Task: estimate the PBE result for a neutral Sc vacancy (site 1 of 4) in Sc4InAlN6 in Cm (36-atom cell) (remark: doubtful: the moment doesn't fit the electron count, so bands are partly filled on this k-mesh).
Answer: net spin moment of the cell 1.891 μB and largest spin moment on one atom 0.294 μB

Q: What does PBE give for WTiCAl in R3m?
A: The density of states within about 0.4 eV of the Fermi level is 0.596 states/eV per atom.

Q: What does PBEsol give for a (001)-oriented surface of TiW intermetallic in P2_1/m (15.4 Å slab)?
A: The density of states within about 0.2 eV of the Fermi level is 1.336 states/eV per atom.

Task: estimate the vdW-DF-C09 result for a (110)-oriented surface of vacancy-ordered double perovskite Cs2WCl6 (7.2 Å slab) (remark: doubtful: it includes the strain energy of another functional's geometry).
Answer: surface energy 0.29 J/m2

Task: estimate the PBEsol result for indium gallium arsenide (InGa5As6) in P31m.
Answer: calculated band gap 0.19 eV

Task: estimate the HSE06@PBE result for a (11-20)-oriented surface of gallium aluminum nitride (GaAlN2) in P3m1 (9.4 Å slab).
Answer: calculated band gap 3.62 eV

Q: What does PBE give for a (11-20)-oriented surface of Cd3Se2Te in P3m1 (9.0 Å slab)?
A: The surface energy is 0.21 J/m2.

Task: estimate the r²SCAN result for a (10-10)-oriented surface of anti-CdI2-type Ti2O (10.3 Å slab).
Answer: density of states within about 0.2 eV of the Fermi level 1.200 states/eV per atom

Task: estimate the PBEsol result for ST12 Ge.
Answer: volume 20.5 Å³/atom
In experiments on it, the volume is 20.45 Å³/atom (diffraction).

Task: estimate the PBE+D3(BJ) result for a nanosheet of Mo2SSe3 in C2/m (1L).
Answer: cleavage energy 0.55 J/m2

Task: estimate the HSE06 result for rubidium lanthanum sulfide (RbLaS2) in R-3m.
Answer: calculated band gap 3.50 eV
Experiment gives RbLaS2 (R-3m) a band gap of 3.84 eV (doped, band edge in photoluminescence excitation).

Task: estimate the GFN1-xTB (tight binding) result for the V_Si^{×} defect (site 3 of 5) in Si5C in C2/m (24-site supercell).
Answer: density of states within about 0.4 eV of the Fermi level 0.370 states/eV per atom